| compound | space group | system | theory | remark | result | experiment |
|---|---|---|---|---|---|---|
| RuNi₅ | Amm2 | ε_biax = +3.6% in the (010) plane | LDA | - | net magnetization 0.55 Bohr magnetons per atom | - |
| In2SnS | I-42d | - | PBEsol | - | ΔE_f -0.18 eV atom⁻¹ | - |
| BaPtO3 | P6322 | - | TASK | - | directionally averaged hole effective mass (harmonic mean) 2.081 m0 | - |
| PNO₂F₆ | C2/m | ε_biax = +1% in the (001) plane | MACE-MPA-0+D3(BJ) (machine-learned potential) | - | V/N 13.1 Å³/atom | - |
| V₄NbCN₄ | R3m | - | r2SCAN | - | density of states within about 0.2 eV of the Fermi energy 0.638 states/eV per atom | - |
| orthorhombic AgInS₂ | - | - | RS-DDH | - | strong-absorption onset (α = 10 μm⁻¹) 2.935 eV; refractive index at 193 nm 2.465; absorption index k at 193 nm 1.522 | AgInS2 (chalcopyrite, I-42d): refractive index 2.5 |
| InLiO₂ | P6₃/mmc | - | PBEsol | - | average electron effective mass 0.32 m0 | - |
| GaBiS₂ | C2/c | - | HSE06 | - | density of states within about 0.4 eV of the Fermi energy 0.085 states/eV per atom | - |
| VFeCoAg | Pmmm | - | PBEsol+SOC | doubtful | net magnetization 0.23 Bohr magnetons per atom | - |
| Mg₂Mn₂S₃Se | Cm | ε = +3% along [001], all other strain components zero | r2SCAN | - | calculated energy gap 2.14 eV | - |
| Cs2KInH4 | Cm | - | HSE06 | - | ΔE_f -0.16 eV atom⁻¹ | - |
| VSb₃S₈ | R3̄m | - | vdW-DF2 | - | V/N 25.4 Å³/atom | - |
| SrPbZn2O2S2 | P3m1 | +2.4% uniaxial strain along [11-20], other dimensions held | rev-vdW-DF2 | - | strong-absorption onset (α = 10 μm⁻¹) 2.950 eV; R at 589 nm 23.90 %; refractive index at 589 nm 2.913; absorption index k at 589 nm 0.012; refractive index at 193 nm 2.060; absorption index k at 193 nm 1.731 | - |
| RbMnP | P4/nmm | - | HSE06 | doubtful: the result may owe much to the strain of another method's geometry | density of states within about 0.2 eV of the Fermi energy 0.257 states/eV per atom; largest on-site spin moment 3.882 μ_B | ordered moment 3.87 μB (powder, for Mn, 12.5 K, neutron diffraction) |
| PbCdSTe | R3m | at 0.5 GPa | r2SCAN | - | V/N 27.0 Å³/atom | - |
| RhPt₂Cu₄Ni | I4/mmm | ε_biax = -0.5% in the (001) plane | r2SCAN | - | a 5.288 angstrom; lattice parameter c 7.269 angstrom; mass per unit volume 13.17 g/cm^3; average distance from each atom to its closest neighbor 2.607 angstrom; shortest Cu–neighbor distance in the first coordination shell 2.607 angstrom; maximum distance from Cu to its first-shell neighbors 2.644 angstrom | - |